Calculated properties

At the r2SCAN+rVV10 level, C$_{13}$H$_2$ (P-1) shows a volume of 8.8 Å³/atom.
At the HSE06 with spin-orbit coupling level, KNaMoO$_2$F$_4$ (P4/nmm) shows a calculated band gap of 3.34 eV.
At the DFT-r2SCAN level, ZrTi$_5$C$_3$ (C2/m) shows a formation energy of -0.68 eV/atom.
According to DFT-r2SCAN, ZnSi$_2$O$_5$ (C222$_1$) has a magnetic moment of 0.00 μB/atom.
At the DFT-r2SCAN level, Cu2MgO4 (Fd-3m) shows a volume of 10.2 Å³/atom.
According to r2SCAN+rVV10, PdScAlTe$_5$ (P3m1) (treated as non-magnetic) has a volume of 28.9 Å³/atom.
At the DFT-r2SCAN level, AcMn$_2$Si$_2$ (I4/mmm) shows a shear modulus of 64 GPa and a Young's modulus of 151 GPa.
At the DFT-r2SCAN level, Ga$_3$AlO$_3$ (P2$_1$/c) shows a volume of 13.3 Å³/atom.
According to DFT-r2SCAN, YNbO$_3$ (P-1) has a calculated least direct gap of 0.80 eV.
At the DFT-r2SCAN level, Sc2FeRh4AlB2 (P4/mmm) shows a largest atomic moment of 2.21 μB, a magnetisation of 0.19 T, a size of the spin polarisation at Fermi level of 25 % and a lead of parallel spins over the best other order of 7 meV per magnetic atom.
According to DFT-PBEsol, FeSi$_2$P$_3$ (Imm2) has a bulk modulus of 104 GPa.
At the DFT-r2SCAN level, GdIrO$_3$ (Cmcm) shows a volume of 11.6 Å³/atom.
When Co2MnAl (alloy, Pm-3m) is measured, the formation enthalpy is -110.4 kJ/mol (298 K, high-temperature direct synthesis calorimetry). According to DFT-r2SCAN, Co$_2$MnAl (P4/mmm) has a formation energy of -0.32 eV/atom.
At the r2SCAN+rVV10 level, Fe$_2$Au$_5$As$_3$ (I4/mmm) shows a formation energy of 0.20 eV/atom.
According to DFT-r2SCAN, Cu$_2$GaGe (Cmcm) has a volume of 15.6 Å³/atom.
At the DFT-r2SCAN level, InZr3N5 (C2/m) shows a volume of 13.6 Å³/atom.
According to DFT-r2SCAN, Ti$_4$GaB$_7$ (Cmmm) (treated as non-magnetic) has a formation energy of -0.98 eV/atom.
At the DFT-r2SCAN level, Na$_4$YTi$_3$Se$_8$ (R-3m) (remark: the magnetic order is undecided) shows a magnetic moment of 0.19 μB/atom.
According to DFT-r2SCAN, InZrN (R-3m) has a volume of 18.8 Å³/atom.
At the HSE06+D3 level, SiN$_2$O$_7$ (P-1) shows a calculated band gap of 3.40 eV.
At the DFT-r2SCAN level, the (101) surface of Rh$_2$BeAl (P4/mmm) shows a surface energy of 2.55 J/m2.
At the DD-r2SCANH level, Na$_3$VO$_4$ (P6$_3$mc) shows an excess of the least direct gap over the band gap by DD-r2SCANH of 0.05 eV.
According to DFT-r2SCAN, Mn$_2$Au$_3$Si (P2$_1$) has a volume of 15.5 Å³/atom.
At the r2SCANh level, Fr$_3$(TeO$_3$)I (P3) shows a volume of 39.6 Å³/atom.